Within WC, Mn3Al (Fm-3m) (remark: not the ground state) is found to have a calculated energy gap of 0.00 eV.

When Al0.4Ga0.6Sb (alloy, F-43m) is measured, the band gap is 1.16 eV (300 K, cast ingot, p-type 8.6e17 to 2.8e18 cm-3, optical). Within PBE, Ga3Al2Sb5 (R3m) (+3% uniaxial strain along [11-20], other dimensions held) (remark: doubtful: the gap is so narrow that the bands may be crossed or inverted) is found to have a calculated energy gap of 0.02 eV.

Within rev-vdW-DF2, monoclinic W$_{3}$Ag (P2/m) is found to have a calculated energy gap of 0.00 eV.

Within HSE06, hexagonal-diamond Ge (+3.6% (10$\bar{1}$0) biaxial strain) is found to have a calculated energy gap of 0.31 eV.

In the lab, CdZn3O4 (alloy, P63mc) shows a band gap of 2.46 eV (film, near-band-edge luminescence). monoclinic CdZn$_{3}$O$_{4}$ (Cm) was studied in PBE, where its calculated energy gap equals 0.40 eV.

Ga2SbPAs2 (I-4m2) (on the lattice of Ga2AlPAs2) was studied in PBEsol, where its calculated energy gap equals 0.00 eV.

In experiments on BeO (P63mc), the band gap is 10.5 eV. wurtzite BeO (P6$_{3}$mc) was studied in LDA, where its calculated energy gap equals 7.63 eV.

tetragonal Na$_{3}$V$_{6}$N$_{11}$ (P4bm) (+2.4% (100) biaxial strain) was studied in r²SCAN, where its calculated energy gap equals 1.02 eV.

As measured, MgZnO2 (alloy, P63mc) has a band gap of 4.5 eV (film). Within GW (G0W0 from PBE), tetragonal MgZnO$_{2}$ (P$\bar{4}$m2) ([100]–[001] shear strain: +3%) is found to have a calculated energy gap of 3.55 eV.

hexagonal Ge$_{3}$Si (P$\bar{6}$m2) (uniaxially strained by +3% along [0001]) was studied in HSEsol, where its calculated energy gap equals 0.56 eV.

As measured, unstrained SrSnO3 (Pnma) has a band gap of 4.0 eV (approximate value). orthorhombic SrSnO$_{3}$ (Imma) (-0.75% (001) biaxial strain) was studied in LDA, where its calculated energy gap equals 1.64 eV.

Within r²SCAN, orthorhombic Ta$_{6}$NbC$_{7}$ (Immm) (-0.5% (001) biaxial strain) is found to have a calculated energy gap of 0.00 eV.

monoclinic Zr$_{2}$TiN$_{3}$ (C2/m) was studied in LDA, where its calculated energy gap equals 0.00 eV.

Within HSE06@PBE, rhombohedral NaLiNb$_{2}$O$_{6}$ (R3) (uniaxially strained by -2.4% along [0001]) is found to have a calculated energy gap of 5.19 eV.

B2 CoGa (Pm-3m) (-3% biaxial strain in the (001) plane) was studied in PBEsol, where its calculated energy gap equals 0.00 eV.

monoclinic Ga$_{4}$Al$_{4}$NP$_{7}$ (Cm) ([001]–[010] shear strain: +1.2%) was studied in PBE, where its calculated energy gap equals 0.28 eV.

Mg3ZnO4 (Pm-3m) was studied in PBE0, where its calculated energy gap equals 5.13 eV.

Within HSE03, tetragonal InBSb$_{2}$ (P$\bar{4}$m2) is found to have a calculated energy gap of 0.00 eV.

Hf4TiO10 (C2/m) was studied in PBEsol, where its calculated energy gap equals 1.85 eV.

orthorhombic InGaAlSb$_{3}$ (Imm2) ([010]–[100] shear strain: +4.5%) was studied in HSE06@PBE, where its calculated energy gap equals 0.75 eV.

Within r²SCAN, trigonal GaB$_{2}$AsSb$_{2}$ (P3m1) is found to have a calculated energy gap of 0.00 eV.

monoclinic Ge$_{4}$SSe$_{2}$Te (Pm) (uniaxially strained by -0.5% along [010]) was studied in HSE06@PBE, where its calculated energy gap equals 0.88 eV.

Experimentally, unstrained In2Ge2O7 (C2/m) has a band gap of 4.43 eV. Within PBE+D3, pyrochlore In$_{2}$Ge$_{2}$O$_{7}$ (+1% (110) biaxial strain) is found to have a calculated energy gap of 1.36 eV.

Within LDA, orthorhombic TiSiO$_{4}$ (Pnc2) (-1% (001) biaxial strain) is found to have a calculated energy gap of 2.28 eV.